Simulation summary

- β-GaAlO3 (space group C2/m): HSE06@PBE calculated largest energy gap near the Fermi level 4.850 eV, calculated E_gap (HOMO-LUMO) 4.850 eV [expt.: GaAlO3 (alloy, R-3c): band gap = 6.45 eV (film, XPS energy-loss onset)]
- GaS (space group R-3m), C substituting for Ga, 7.14% C: HSE calculated largest energy gap near the Fermi level 1.314 eV, calculated E_gap (HOMO-LUMO) 0.581 eV, net spin magnetisation per cell 1 Bohr magnetons, maximum local spin moment 0.172 Bohr magnetons [expt.: GaS (3-layer polytype, R-3m): band gap = 2.55 eV (film, room-temperature photoluminescence)]
- ordered W0.75Mo0.25Se2 (space group P-6m2): HSE06@PBE calculated largest energy gap near the Fermi level 1.349 eV, calculated E_gap (HOMO-LUMO) 1.349 eV
- ordered Hf0.5Ti0.5O2 (space group P21212): GGA-PBE calculated largest energy gap near the Fermi level 2.771 eV, calculated E_gap (HOMO-LUMO) 2.771 eV [expt.: Hf0.5Ti0.5O2 (orthorhombic, Pbcn): optical gap = 3.42 eV (film, annealed, indirect allowed transition, XPS Hf:Ti 0.38:0.62, optical absorption)]
- ordered Mg0.5CdZn0.5SO (space group Amm2): HSE06@PBE calculated largest energy gap near the Fermi level 2.225 eV, calculated E_gap (HOMO-LUMO) 2.225 eV
- ferroelectric orthorhombic ZrO2: GGA-PBE calculated largest energy gap near the Fermi level 3.869 eV, calculated E_gap (HOMO-LUMO) 3.869 eV [expt.: ZrO2 (phase not stated): band gap = 5.8 eV (indirect)]
- SnSi4C5 (space group R3m), neutral Sn interstitial, 30-atom cell: HSE06@PBE calculated largest energy gap near the Fermi level 1.462 eV, calculated E_gap (HOMO-LUMO) 1.462 eV
- ordered Sn0.5Ge0.5Se0.5Te0.5 (space group R3m), Te-site Sb, substituted fraction x = 1/7: optB88-vdW (remark: doubtful: it relaxed to a cell whose proportions differ from the given one's by over 8%) calculated largest energy gap near the Fermi level 0.552 eV, calculated E_gap (HOMO-LUMO) 0.000 eV
- SiO2 (space group P213), neutral O vacancy defect (site 1 of 2), supercell size: 24 atoms: HSE calculated largest energy gap near the Fermi level 7.130 eV, calculated E_gap (HOMO-LUMO) 7.130 eV [expt.: undoped SiO2 (phase not stated): band gap = 9.0 eV (300 K)]
- In2Ge2O7 (space group Fd-3m), neutral O vacancy defect (4-fold site), supercell size: 44 atoms: HSE06@PBE (remark: doubtful) calculated largest energy gap near the Fermi level 2.461 eV [expt.: undoped In2Ge2O7 (C2/m): band gap = 4.43 eV]
- CsAlO2 (space group Fd-3m), neutral Al interstitial, 32-atom cell: GGA-PBE calculated largest energy gap near the Fermi level 1.666 eV, calculated E_gap (HOMO-LUMO) 0.731 eV
- Ga2AlPAs2 (space group P3m1): GGA-PBEsol calculated largest energy gap near the Fermi level 0.931 eV, calculated E_gap (HOMO-LUMO) 0.931 eV
- LaYAl2O6 (space group R32), Ge substituting for Al, 1 in 8: GGA-PBEsol calculated largest energy gap near the Fermi level 4.405 eV, calculated E_gap (HOMO-LUMO) 0.000 eV
- ordered WS1.5Se0.5 (space group Pmn21), Se-site I, substituted fraction x = 1/4: PBE+D3(BJ) calculated largest energy gap near the Fermi level 0.596 eV, calculated E_gap (HOMO-LUMO) 0.000 eV
- cubic KMnF3, Mn-site Al, substituted fraction x = 1/8: GGA-PBE (remark: doubtful: the moment doesn't fit the electron count, so bands are partly filled on this k-mesh) calculated largest energy gap near the Fermi level 1.963 eV, calculated E_gap (HOMO-LUMO) 0.000 eV
- ordered Sn0.25Si0.75O2 (space group C2), Si-site In (site 1 of 2), substituted fraction x = 1/6: HSE calculated largest energy gap near the Fermi level 4.391 eV, calculated E_gap (HOMO-LUMO) 0.231 eV, net spin magnetisation per cell 1 Bohr magnetons, maximum local spin moment 0.273 Bohr magnetons